MgMoF6 [No. 148] was studied in HSE06 hybrid DFT, where its theoretical direct band gap equals 2.37 eV.
Within HSE06 hybrid DFT, Fe2VAl [No. 225] is found to have a theoretical direct band gap of 1.37 eV.
Cs3FeBr5 [No. 140] was studied in r2SCAN meta-GGA, where its theoretical direct band gap equals 0.88 eV.
Within HSE06 hybrid DFT, Cu2GaBS4 [No. 82] is found to have a theoretical direct band gap of 3.05 eV and a theoretical band gap with SOC of 3.05 eV.
Within HSE06 hybrid DFT, ZnHPO4·H2O [No. 1] is found to have a theoretical direct band gap of 6.58 eV.
Within HSE06 hybrid DFT, ZnScGaO4 [No. 160] is found to have a theoretical direct band gap of 4.25 eV and a theoretical band gap with SOC of 4.24 eV.
Cd2Sn2Sb3As [No. 5] was studied in HSE06 hybrid DFT, where its theoretical direct band gap equals 0.16 eV and its theoretical band gap with SOC equals 0.00 eV.
Within r²SCANh, chalcopyrite BeSiAs2 [I-42d] is found to have a theoretical direct band gap of 1.77 eV, a theoretical band gap with SOC of 1.67 eV, a mass density of 4.12 g/cm^3 and a decomposition energy ΔEd (compound minus competing phases) of -123 meV/atom.
Within PBE0, MgTe2O5 [No. 60] is found to have a theoretical direct band gap of 4.11 eV, a mass density of 5.10 g/cm^3 and a decomposition energy ΔEd (compound minus competing phases) of 12 meV/atom.
Pb2Bi2Se5 [No. 164] was studied in HSE06 hybrid DFT, where its theoretical direct band gap equals 0.92 eV and its theoretical band gap with SOC equals 0.28 eV.
Within HSE06 hybrid DFT, Na2TlCl3 [P-3m1] is found to have a theoretical direct band gap of 4.65 eV.
MgZnTe2 [No. 115] was studied in HSEsol, where its theoretical direct band gap equals 2.47 eV, its theoretical band gap with SOC equals 2.17 eV, its mass density equals 4.70 g/cm^3 and its decomposition energy ΔEd (compound minus competing phases) equals 18 meV/atom.
Within HSE06 hybrid DFT, Li4GeO4 [No. 63] is found to have a theoretical direct band gap of 6.19 eV.
wurtzite-kesterite Ag2ZnSiS4 was studied in HSE06 hybrid DFT, where its theoretical direct band gap equals 3.10 eV and its theoretical band gap with SOC equals 2.99 eV. Measurements on Ag2ZnSiS4 (Pc) find a band gap of 3.28 eV (monoclinic, direct) and an optical gap of 3.28 eV (at an unstated temperature, by diffuse reflectance spectroscopy).
Within HSE06 hybrid DFT, Zn2V2O7 [No. 14] is found to have a theoretical direct band gap of 4.47 eV.
orthorhombic ZnGeN2 [Pna21] was studied in HSE06 hybrid DFT, where its theoretical direct band gap equals 3.30 eV and its theoretical band gap with SOC equals 3.30 eV. Experiment gives ZnGeN2 (Pna21) a band gap of 3.3 eV (orthorhombic, direct) and a band gap of 3.4 eV (beta-NaFeO2-type orthorhombic, powder, UV-vis diffuse reflectance).